When In2AlGaO6 [Cm] is calculated with LAK (remark: doubtful: it includes the strain energy of another functional's geometry), the formation energy is -2.39 eV atom⁻¹.
When CoFe [P-6m2] is calculated with PBEsol (remark: not the ground state; doubtful: it includes the strain energy of another functional's geometry), the formation energy is 0.13 eV atom⁻¹.
We ran PBEsol+D3(BJ) on AlIn$_{2}$GaAs$_{4}$ [P-42m] and found that its formation energy is -0.21 eV atom⁻¹.
When Hf$_{3}$ZrN$_{4}$ [Imm2] is calculated with LDA, the formation energy is -2.17 eV atom⁻¹.
We ran RPBE on pyrite-type PtBi2 [Pa-3] (remark: doubtful: it includes the strain energy of another functional's geometry) and found that its formation energy is -0.10 eV atom⁻¹.
When TiNbO$_{4}$ [Pmn2$_{1}$] is calculated with PBEsol, the formation energy is -2.91 eV atom⁻¹.
When Lu3ScS4 [Pm-3m] is calculated with MACE-MPA-0 (machine-learned potential), the formation energy is -1.87 eV atom⁻¹.
We ran PET-OMat-S (machine-learned potential) on In$_{7}$Te$_{10}$ [R32] and found that its formation energy is -0.33 eV atom⁻¹.
When a freestanding sheet of WS$_{3}$ [P4/ncc] (1 layer) is calculated with r²SCAN+D3(BJ) (remark: doubtful), the formation energy is -0.36 eV atom⁻¹.
We ran WC on HfTiO$_{4}$ [C2/m] (remark: doubtful: it includes the strain energy of another functional's geometry) and found that its formation energy is -3.43 eV atom⁻¹. In the lab, HfTiO4 (orthorhombic alpha-PbO2 type, disordered, Pbcn) shows a formation enthalpy of -2034 kJ/mol (powder, 298 K, oxide-melt solution calorimetry with tabulated oxide enthalpies).
When a sheet of SnGeSe4 [P2/m] (1 layer) is calculated with LDA (remark: doubtful: it includes the strain energy of another functional's geometry), the formation energy is -0.17 eV atom⁻¹.
We ran revPBE on MoW$_{3}$O$_{8}$ [P-6m2] (remark: doubtful: it includes the strain energy of another functional's geometry) and found that its formation energy is -1.85 eV atom⁻¹.